Computed values

formula & symmetry & system & functional & remark & theoretical electronic band gap [eV] & expt. \\
\hline
BaCu$_3$O$_{12}$Ru$_4$ & Im$\bar{3}$, No. 204 & - & LAK & - & 0.00 & - \\
NaSbO2 & P4mm & +1% biaxial strain in the (110) plane & PBEsol & doubtful & 1.08 & - \\
MoSSe & Cm, No. 8 & -2.4% isotropic strain within the (100) plane & PBE+D3(BJ) & - & 0.81 & MoSSe (P3m1): band gap = 1.96 eV (film, 1 layer, 13 K, scanning tunnelling spectroscopy) \\
NaSbSe$_2$ & P2/c, No. 13 & - & HSE06@PBE & - & 1.25 & NaSbSe2 (Fm-3m): band gap = 1.3 eV (298 K, approximate) \\
NbO$_6$Sc$_2$Sr & R32, No. 155 & at 4.5 GPa & PBEsol & - & 0.00 & - \\
Al$_3$As$_4$B & P$\bar{4}$3m, No. 215 & - & HSE06@PBE & - & 1.25 & - \\
AsPtSr & P6$_3$/mmc, No. 194 & ε_[1$\bar{1}$00] = -2.4%, uniaxial & r2SCAN & - & 0.00 & unstrained AsPtSr (P63/mmc): band gap = 0 eV (a metal, no gap) \\
BaCu2S2 & I4/mmm & -1% uniaxial strain along [100] & PBEsol & - & 0.34 & unstrained BaCu2S2 (α, Pnma): band gap = 2.3 eV \\
Ga$_4$O$_8$Si & C2/m, No. 12 & at 1.5 GPa & mBJ & - & 4.86 & - \\
ordered Cs$_{0.5}$Rb$_{0.5}$PbI$_3$ & P4/mmm, No. 123 & - & PBE & - & 1.27 & - \\
WZrSe4 & P3m1 & on the lattice of WPtSe4 & vdW-DF-C09 & - & 0.00 & - \\
molybdenum disulfide (MoS$_2$) & - & nanosheet, both in-plane lattice constants changed by -1.2% & HSE06@PBE & - & 2.35 & - \\
AlLiO$_6$Pb$_2$ & P4/mmm, No. 123 & - & LDA & - & 0.00 & - \\
BaHf$_2$O$_6$Sn & Pmm2, No. 25 & - & PBE0@PBE & - & 4.91 & - \\